Al2 La1 Lu5 O12 in Cm; r2SCAN; calculated density: 8.117 g/cm³; average nearest-neighbor distance: 1.977 Å; lattice parameter along the a axis: 11.08 Å; b lattice parameter: 8.696 Å; lattice constant c: 5.348 Å; angle between the a and c axes of the conventional cell: 90.47 deg
Al1 Hf2 N3 Ti2 in P63/mmc, -1% biaxial strain parallel to (0001); r2SCAN; density of states N(E) averaged over approximately EF ± 0.4 eV: 0.253 states/eV per atom; E(ε) − E(0): 3.345 meV atom⁻¹; mean in-plane stress σ∥ (positive = tensile): -4.289 GPa
Cl4 Cs1 La1 in R-3m, 4.5 GPa; SevenNet-0 (machine-learned potential); lowest Γ-point phonon frequency excluding acoustic modes (imaginary reported as negative): 49.29 cm-1
FeSi-type RuSi, +3% biaxial strain parallel to (001); PBEsol; cell volume per atom: 13.3 Å³/atom
Ag1 In1 Li2 in F-43m; RPBE+SOC; density of states N(E) averaged over approximately EF ± 0.2 eV: 0.340 states/eV per atom; mean carrier speed at the Fermi energy: 9.849 10⁵ m/s
As2 Ge1 S2 Te2 in R3m, 1.5 GPa; rVV10; cell volume per atom: 24.2 Å³/atom
La1 Lu1 O3 in P3m1, +1% biaxial strain parallel to (0001); PBEsol; E(ε) − E(0): 2.145 meV atom⁻¹; mean in-plane stress σ∥ (positive = tensile): 2.502 GPa
ordered Hf0.5Zr0.5O2 in R-3m, 3 GPa; r2SCAN; me*: 0.94 m₀
C2 Hf1 Si1 in P63mc; PET-OMat-S (machine-learned potential); Hill shear modulus: 56.63 GPa; Hill-averaged Young's modulus: 152.0 GPa; C11: 265.1 GPa; C12: 104.6 GPa; C13: 90.20 GPa; C33: 344.8 GPa
Co1 Fe1 in Cmmm, -2% biaxial strain parallel to (001); revPBE; density of states N(E) averaged over approximately EF ± 0.2 eV: 0.794 states/eV per atom; spin polarization around the Fermi energy: -61.84 %; largest atomic spin magnetic moment: 2.642 μ_B; E(ε) − E(0): 12.01 meV atom⁻¹; mean in-plane stress σ∥ (positive = tensile): -8.057 GPa; vs measured: unstrained Co1 Fe1 (Pm-3m): ordered moment 2.8 μB (for Fe, ordered alloy, approximate, neutron diffraction and magnetization)
cubic SrTiO3 in Pm-3m; WC; calculated lowest direct bandgap: 2.169 eV; vs measured: smallest direct gap 3.85 eV (spectroscopic ellipsometry at room temperature)
Te in Pm-3m, +1% biaxial strain parallel to (001); LDA; density of states N(E) averaged over approximately EF ± 0.2 eV: 0.554 states/eV per atom; mean carrier speed at the Fermi energy: 15.71 10⁵ m/s; mean in-plane stress σ∥ (positive = tensile): 1.189 GPa